- Ge1 Lu1 (Cmcm, No. 63): DFT-PBEsol volume 20.4 Å³/atom
- orthorhombic CdP2, +2% biaxial strain in the (100) plane, other dimensions held: GLLB-SC mean electron effective mass 0.58 m_e
- Al6 As1 N5 (R3, No. 146): optB88-vdW hole mass (harmonic mean over directions) 0.843 m_e
- Pd5 Sn2 (P4/mmm, No. 123): DFT-HSE06 volume 17.2 Å³/atom
- InGaAl4Se6 (Cm), +2.25% shear strain between [010] and [001]: rev-vdW-DF2 mean electron effective mass 0.26 m_e
- Cs1 I6 Mn1 Sc1 (P312, No. 149), -3% biaxial strain in the (0001) plane: B1WC net magnetic moment 0.56 μB/atom
- C18H12N4 (P-1, No. 2), at 1 GPa: r2SCAN+D3(BJ) volume 9.8 Å³/atom; vs expt.: C18H12N4 (P-1) at ambient pressure: volume = 11.19 Å³/atom (295 K, diffraction)
- Cd2 Hg3 S6 Zn1 (P3m1, No. 156): PET-OMat-S (machine-learned potential) (remark: without LO-TO splitting) highest zone-center phonon frequency 299 cm-1